First-principles data

Calculations on Sr2HfSnO6 (space group P4/mmm) with DFT (r2SCAN) yield a computed E_gap of 4.0 eV.

With hybrid DFT (HSE06), we obtain for zinc-blende CuCl (space group F-43m) (-1% uniaxial strain along [001]) a computed E_gap of 2.4 eV. When unstrained CuCl (zincblende, F-43m) is measured, the band gap is 3.42 eV (4 K, exciton absorption series).

Calculations on hexagonal Sb2Te ((0001) in-plane biaxial strain of -1%) with PBE+D3(BJ) yield a computed E_gap of 0.0 eV.

With DFT-PBE, we obtain for Al3GaPAs3 (space group R3m) a computed E_gap of 1.3 eV.

With PBE+D3(BJ), we obtain for MoO3 (space group Ama2) (remark: doubtful) a computed E_gap of 2.3 eV. In experiments on MoO3 (orthorhombic alpha-MoO3, Pnma), the band gap is 3.2 eV.

Calculations on GaIn4P5 (space group Imm2) with HSE06@PBE yield a computed E_gap of 1.5 eV. In the lab, Ga0.2In0.8P (alloy, F-43m) shows a band gap of 1.54 eV (single crystal, 300 K, direct, absorption).

Calculations on MoNbTe3 (space group P2_1/m) with vdW-DF-cx yield a computed E_gap of 0.0 eV.

With DFT (LDA), we obtain for ZrVS2Se2 (space group Pm) (-1% uniaxial strain along [001]) a computed E_gap of 0.0 eV.

Calculations on InScY2N4 (space group I4/mmm) ((110) in-plane biaxial strain of -1%) with PBE0 yield a computed E_gap of 2.2 eV.

Calculations on Pb2MgS2Se (space group P-3m1) (+3% biaxial strain in the (0001) plane) with PBE0 yield a computed E_gap of 1.8 eV.

Calculations on Mo3SnS8 (space group P-6m2) with PBE+D3(BJ) (remark: doubtful: the gap is so narrow that the bands may be crossed or inverted) yield a computed E_gap of 0.0 eV.

Calculations on a sheet of PtO2 (in-plane ε_xx = ε_yy = +1.6%) with DFT-PBEsol yield a computed E_gap of 1.5 eV.